First-principles data

Calculations on IrCo2PdGa4 (space group R-3m) with MACE-MPA-0 (machine-learned potential) yield a VRH shear modulus G of 34.34 GPa, a Hill-averaged Young's modulus of 96.65 GPa, a C11 of 234.5 GPa, a C12 of 149.5 GPa, a C13 of 133.7 GPa and a C33 of 260.8 GPa. Calculations on rhombohedral ordered Ge0.5Sn0.5S0.5Te0.5 (space group R3m, No. 160) with SevenNet-l3i5 (machine-learned potential) yield a VRH shear modulus G of 13.94 GPa, a Hill-averaged Young's modulus of 36.41 GPa, a C11 of 66.38 GPa, a C12 of 24.27 GPa, a C13 of 22.71 GPa and a C33 of 30.96 GPa. With MACE-MPA-0 (machine-learned potential), we obtain for hexagonal LuTi3N4 (space group P63/mmc, No. 194) a VRH shear modulus G of 164.6 GPa, a Hill-averaged Young's modulus of 405.5 GPa, a C11 of 454.0 GPa, a C12 of 144.0 GPa, a C13 of 141.1 GPa and a C33 of 508.1 GPa. Calculations on orthorhombic cadmium orthogermanate (Cd2GeO4) (space group Pbam, No. 55) with DFT (PBEsol) yield a VRH shear modulus G of 53.78 GPa, a Hill-averaged Young's modulus of 145.6 GPa, a ν_VRH of 0.353, a vL (polycrystal) of 5.658 km s⁻¹ and a shear sound speed (polycrystalline) of 2.694 km s⁻¹. Calculations on triclinic ZrTeFI (space group P1, No. 1) with PET-MAD-S 1.6+D3(BJ) (machine-learned potential) yield a VRH shear modulus G of 19.48 GPa, a Hill-averaged Young's modulus of 49.53 GPa, a highest phonon frequency at q = 0 for the cell used in the calculation of 383.2 cm-1, a configurational energy relative to the ordered R3m structure containing 40% unlike pairs of 13.94 meV atom⁻¹ and a ν_VRH of 0.271. Calculations on orthorhombic TaV3Cu4 (space group Pmm2, No. 25) with PET-OMat-S (machine-learned potential) yield a VRH shear modulus G of 59.66 GPa, a Hill-averaged Young's modulus of 159.5 GPa, a ν_VRH of 0.337, a vL (polycrystal) of 5.163 km s⁻¹, a shear sound speed (polycrystalline) of 2.560 km s⁻¹ and a θD from the mean sound velocity of 360.1 K. With SevenNet-0 (machine-learned potential), we obtain for orthorhombic MnCr2Co5 (space group Cmmm, No. 65) a VRH shear modulus G of 59.92 GPa, a Hill-averaged Young's modulus of 161.2 GPa, a ν_VRH of 0.345, a vL (polycrystal) of 5.384 km s⁻¹, a shear sound speed (polycrystalline) of 2.621 km s⁻¹ and a θD from the mean sound velocity of 396.7 K. Calculations on tetragonal Ta8Sb (space group I4/mmm, No. 139) with PET-OMat-S (machine-learned potential) (remark: doubtful: the cell is unstable against strain in DFT) yield a VRH shear modulus G of 53.29 GPa, a Hill-averaged Young's modulus of 144.9 GPa, a C11 of 217.1 GPa, a C12 of 169.0 GPa, a C13 of 132.5 GPa and a C33 of 243.8 GPa. Measurements on La3NbO7 (Pnma) find a Poisson's ratio of 0.267 (polycrystal, 97.3% dense, ultrasonic pulse-echo). With MACE-MPA-0+D3(BJ) (machine-learned potential), we obtain for weberite-type La3NbO7 (space group Pnma, No. 62) a VRH shear modulus G of 57.89 GPa, a Hill-averaged Young's modulus of 147.1 GPa, a ν_VRH of 0.271, a vL (polycrystal) of 5.438 km s⁻¹, a shear sound speed (polycrystalline) of 3.049 km s⁻¹ and a θD from the mean sound velocity of 409.0 K. With DFT (PBEsol), we obtain for trigonal Li3AcBi2 (space group P-3m1, No. 164) a VRH shear modulus G of 26.77 GPa, a Hill-averaged Young's modulus of 65.16 GPa, a C11 of 81.08 GPa, a C12 of 13.79 GPa, a C13 of 19.24 GPa and a C33 of 78.53 GPa. Calculations on orthorhombic Ga4N3P (space group Amm2, No. 38) with DFT (r2SCAN) yield a VRH shear modulus G of 83.76 GPa, a Hill-averaged Young's modulus of 211.4 GPa, a ν_VRH of 0.262, an empirically estimated Vickers hardness of 12.65 GPa, a vL (polycrystal) of 6.923 km s⁻¹ and a shear sound speed (polycrystalline) of 3.931 km s⁻¹. With rVV10, we obtain for monoclinic Mn2GeBr6 (space group C2/m, No. 12) a VRH shear modulus G of 10.33 GPa, a Hill-averaged Young's modulus of 26.90 GPa, a maximum local spin moment of 4.516 μB and a ν_VRH of 0.302. With PET-OMat-S (machine-learned potential), we obtain for trigonal NaLi2AcBi2 (space group P-3m1, No. 164) (in the NaLi2AcSb2 lattice) a VRH shear modulus G of 28.79 GPa, a Hill-averaged Young's modulus of 70.10 GPa, a C11 of 83.25 GPa, a C12 of 18.99 GPa, a C13 of 23.70 GPa and a C33 of 72.89 GPa. Calculations on Sc3Zn (space group Pm-3m) with MACE-MPA-0 (machine-learned potential) yield a VRH shear modulus G of 30.98 GPa, a Hill-averaged Young's modulus of 78.64 GPa, a C11 of 81.14 GPa, a C12 of 44.70 GPa, a C44 of 44.20 GPa and a ν_VRH of 0.269. With PET-MAD-S 1.6 (machine-learned potential), we obtain for tetragonal ordered Hf0.2Zr0.8N (space group I4/mmm, No. 139) a VRH shear modulus G of 132.0 GPa, a Hill-averaged Young's modulus of 327.7 GPa, a C11 of 376.8 GPa, a C12 of 181.5 GPa, a C13 of 75.52 GPa and a C33 of 482.0 GPa. With DFT (PBEsol), we obtain for InAl3SbAs3 (space group P1) a VRH shear modulus G of 32.92 GPa, a Hill-averaged Young's modulus of 84.00 GPa, a ν_VRH of 0.276, an empirically estimated Vickers hardness of 4.970 GPa and a vL (polycrystal) of 4.916 km s⁻¹.